Computed values

Within r2SCAN, baddeleyite titanium dioxide (+4.5% shear strain between [100] and [010]) is found to have a theoretical minimum direct band gap of 2.795 eV. In the lab, unstrained TiO2 (anatase, I41/amd) shows a smallest direct gap of 3.98 eV (experiment quoted from earlier work).

Sc2NbAlC (space group P4/mmm) was studied in MS1, where its cell volume per atom equals 17.3 A^3/atom.

NaLiH6PtO6 (space group P3) was studied in rVV10, where its cell volume per atom equals 8.3 A^3/atom.

Within r2SCAN+SOC, AgCuIrTi (space group F-43m) is found to have a cell volume per atom of 14.6 A^3/atom.

Within HSE06, AgBi2Pt (space group P-3m1) is found to have a cell volume per atom of 24.5 A^3/atom.

hcp silver (space group P6_3/mmc) (-2% biaxial strain in the (11-20) plane) was studied in HSEsol (remark: without LO-TO splitting), where its maximum zone-center phonon frequency (no LO-TO splitting) equals 192 cm⁻¹.

MgNb2S6 (space group C2/m) was studied in r2SCAN, where its static dielectric constant ε_0 equals 18.8.

Within r2SCAN, AgLaO2 (space group R-3m) is found to have a lattice constant a of 3.820 Å, a lattice parameter c of 18.46 Å, a theoretical density of 5.953 g/cm^3 and an average nearest-neighbor distance of 2.138 Å.

Within LDA, F6KNaTi (space group P312) (+3% biaxial strain in the (10-10) plane, other dimensions held) is found to have a strain energy per atom of 5.053 meV/atom and an average in-plane normal stress (+ tensile, − compressive) of 1.675 GPa.

Within HISS, Cd3SeTe2 (space group Imm2) is found to have a theoretical bandgap energy of 1.71 eV.

Within BLYP, AlO2SSb (space group P4mm) is found to have a cell volume per atom of 15.7 A^3/atom.

Cu2GaZr (space group P6_3/mmc) was studied in MACE-MPA-0 (machine-learned potential), where its elastic tensor component C44 equals 57.52 GPa, its VRH Poisson's ratio equals 0.320, its longitudinal wave velocity of the polycrystalline aggregate equals 5.125 km s⁻¹, its S-wave velocity of the polycrystalline material equals 2.637 km s⁻¹ and its Debye temperature from elastic wave velocities equals 352.2 K.

fluorite-type platinum dialuminide (space group Fm-3m) (+1.12% shear strain between [001] and [110]) was studied in PET-MAD-S 1.6 (machine-learned potential) (remark: without LO-TO splitting), where its maximum zone-center phonon frequency (no LO-TO splitting) equals 285 cm⁻¹.

Within PBEsol, Cd2STe (space group Cm) is found to have an average nearest-neighbor distance at the 6-coordinate Cd site of 2.903 Å.

BeCd2O3 (space group Imm2) was studied in r2SCAN (remark: doubtful), where its direction-averaged hole mass m_h (harmonic mean) equals 0.541 m_e.

GaIn3P3Sb (space group Cm) was studied in r2SCAN, where its average nearest-neighbor distance at the 4-coordinate In site equals 2.624 Å.

orthorhombic iron disulfide (+1.5% biaxial strain in the (001) plane) was studied in HSEsol, where its theoretical bandgap energy equals 2.16 eV.

CsRb2RhF6 (space group R-3) was studied in HSE12 (remark: doubtful: it includes the strain energy of another functional's geometry), where its energy of mixing ΔE_mix (reference states: Cs3RhF6 and Rb3RhF6, both in space group R-3) equals 14.83 meV/atom.

CdHgSTe (space group Pm) was studied in r2SCAN, where its cell volume per atom equals 30.3 A^3/atom.

ZnGa2STe2Se (space group P1) (+1.6% biaxial strain in the (100) plane, other dimensions held) was studied in r2SCAN, where its strain energy per atom equals 4.028 meV/atom and its average in-plane normal stress (+ tensile, − compressive) equals 1.456 GPa.

Within SevenNet-0 (machine-learned potential), Ga2Se5 (space group I4/m) is found to have a cell volume per atom of 26.7 A^3/atom.

Hf2In6LaZn3 (space group C2/m) was studied in SOGGA (remark: doubtful), where its energy of mixing ΔE_mix (reference states: HfZnIn2 and LaZnIn2, both in space group P4/mmm) equals 8.556 meV/atom.

Within r2SCAN, AsNaTe2Zr2 (space group R-3m) is found to have a density of states within about 0.2 eV of the Fermi energy of 0.303 states/eV per atom.

AlAsHNa (space group P6_3mc) was studied in GW (G0W0 from HSE06), where its theoretical bandgap energy equals 3.38 eV.